Simulation summary

CrSBr in Pmmn / vdW-DF-cx (remark: without LO-TO splitting) / highest zone-center phonon frequency 366 cm-1; vs measured: highest zone-centre phonon = 367.5 cm⁻¹ (orthorhombic layered, single crystal, Raman scattering)
Sn2Si3C4Ge in Cm / SevenNet-l3i5 (machine-learned potential) (remark: without LO-TO splitting) / highest zone-center phonon frequency 928 cm-1
Ta2SiGe in Pmm2, under uniaxial strain of +1.5% in the [010] direction / PET-OMAD-S (machine-learned potential) (remark: without LO-TO splitting) / highest zone-center phonon frequency 382 cm-1
ZrN in Fm-3m, with the lattice vectors of TiN / optB88-vdW (remark: without LO-TO splitting) / highest zone-center phonon frequency 714 cm-1
RuNiAl2 in P4/mmm, [100]–[001] shear strain: +3% / MACE-MPA-0 (machine-learned potential) (remark: without LO-TO splitting) / highest zone-center phonon frequency 377 cm-1
CdZnSeTe in P3m1 / PET-MAD-S 1.6 (machine-learned potential) (remark: without LO-TO splitting) / highest zone-center phonon frequency 201 cm-1
Si7C3Ge4 in R3m / PET-OMat-S (machine-learned potential) (remark: without LO-TO splitting) / highest zone-center phonon frequency 785 cm-1
Ti3Mo3Al4 in Amm2 / PET-MAD-S 1.6 (machine-learned potential) (remark: without LO-TO splitting) / highest zone-center phonon frequency 515 cm-1
Ta3VO10 in Pm / PET-OMAD-S (machine-learned potential) (remark: without LO-TO splitting) / highest zone-center phonon frequency 932 cm-1
zinc-blende GaN in F-43m, +1.2% biaxial strain in the (001) plane / PBEsol (remark: without LO-TO splitting) / highest zone-center phonon frequency 527 cm-1; vs measured: unstrained GaN (F-43m): highest zone-centre phonon = 552 cm⁻¹
Au2Pb in Fd-3m, +3.6% biaxial strain in the (110) plane / r2SCAN (remark: without LO-TO splitting) / highest zone-center phonon frequency 173 cm-1
Pb3ZrHf2O9 in P-3m1 / PBE (remark: without LO-TO splitting) / highest zone-center phonon frequency 804 cm-1
Ir2Sb in Fm-3m / PBEsol (remark: without LO-TO splitting) / highest zone-center phonon frequency 229 cm-1
Cd2STe in P3m1, (0001) in-plane biaxial strain of -0.75% / Stillinger-Weber (force field) (remark: without LO-TO splitting) / highest zone-center phonon frequency 351 cm-1
SnSi3CGe3 in Pmm2 / PET-OMAD-S (machine-learned potential) (remark: without LO-TO splitting) / highest zone-center phonon frequency 631 cm-1
In5P2As2Sb in Imm2 / GFN1-xTB (tight binding) (remark: without LO-TO splitting) / highest zone-center phonon frequency 332 cm-1
La2TiBiO6 in P4/mmm / SevenNet-l3i5 (machine-learned potential) (remark: without LO-TO splitting) / highest zone-center phonon frequency 719 cm-1
V2WTiO8 in Pm / MACE-MPA-0 (machine-learned potential) (remark: without LO-TO splitting) / highest zone-center phonon frequency 720 cm-1
sulvanite-type Cu3TaSe4, under uniaxial strain of +0.8% in the [111] direction / PBEsol (remark: without LO-TO splitting) / highest zone-center phonon frequency 279 cm-1
Al2PAs in R-3m / PBEsol (remark: without LO-TO splitting) / highest zone-center phonon frequency 327 cm-1
Rb2Ca2Cl5Br in Cmmm / PET-MAD-S 1.6+D3(BJ) (machine-learned potential) (remark: without LO-TO splitting) / highest zone-center phonon frequency 299 cm-1
AlSb in Pmmn, (100) in-plane biaxial strain of +0.8% / SevenNet-0 (machine-learned potential) (remark: doubtful; without LO-TO splitting) / highest zone-center phonon frequency 155 cm-1; vs measured: unstrained AlSb (F-43m): highest zone-centre phonon = 319 cm⁻¹ (infrared reststrahlen reflectivity)
In5Al2NAs6 in Imm2 / PET-OMAD-S+D3(BJ) (machine-learned potential) (remark: without LO-TO splitting) / highest zone-center phonon frequency 401 cm-1
Mg3ZnO4 in R-3m / rigid-ion Morse (force field) (remark: without LO-TO splitting) / highest zone-center phonon frequency 717 cm-1
In5As3Sb2 in Imm2 / SevenNet-0 (machine-learned potential) (remark: without LO-TO splitting) / highest zone-center phonon frequency 193 cm-1
CdI2-type HfSe2 / LDA (remark: without LO-TO splitting) / highest zone-center phonon frequency 220 cm-1
Sn2GeSi in P-4m2, (001) in-plane biaxial strain of +0.5% / GFN1-xTB (tight binding) (remark: without LO-TO splitting) / highest zone-center phonon frequency 339 cm-1
Zr3N4 in I-43d / MACE-MPA-0 (machine-learned potential) (remark: without LO-TO splitting) / highest zone-center phonon frequency 541 cm-1
BiInSe3, free-standing 2D crystal / r2SCAN (remark: without LO-TO splitting) / highest zone-center phonon frequency 198 cm-1
Sn2ZrHfO6 in P4/mmm / PBE (remark: without LO-TO splitting) / highest zone-center phonon frequency 738 cm-1
aphthitalite (K3NaS2O8) / PBEsol (remark: without LO-TO splitting) / highest zone-center phonon frequency 1159 cm-1
PtIrGeSi in P4mm / PET-OMat-S (machine-learned potential) (remark: without LO-TO splitting) / highest zone-center phonon frequency 327 cm-1